DFT results

r2SCAN meta-GGA predicts that CuTaW2 (P4mm) has an elastic constant C13 of 184.2 GPa, an elastic constant C33 of 354.1 GPa, an elastic constant C44 of 110.0 GPa, a Drude plasma energy (mean over directions) of 3.579 eV, a Drude plasma energy (in the basal plane) of 3.521 eV and a Drude plasma energy (along c) of 3.694 eV. DFT (PBEsol) gives CaAl2Si2-type BaCd2As2 (P-3m1) a theoretical band gap of 0.29 eV. As measured, BaCd2As2 (P-3m1) has a band gap of 0.73 eV (powder, photoluminescence). DFT (PBEsol) gives alpha-GeTe (-1% (0001) biaxial strain) an elastic constant C33 of 56.53 GPa, an elastic constant C44 of 45.59 GPa, an energy relative to the unstrained cell of 1.728 meV/atom, a mean in-plane stress, positive in tension of -1.053 GPa, a Poisson's ratio (Hill average) of 0.196 and a longitudinal speed of sound in a polycrystal of 3.792 km/s. Experimentally, unstrained GeTe (R3m) has a Poisson's ratio of 0.27 (resonant ultrasound spectroscopy at room temperature). Experimentally, unstrained GeTe (rhombohedral, R3m) has a longitudinal speed of sound of 3.384 km/s (ceramic, 300 K, ultrasonic flaw detector). HSE06@PBE gives xenotime YPO4 (I4_1/amd, tetragonal) a theoretical band gap of 8.09 eV. In experiments on it, the band gap is 8.1 eV.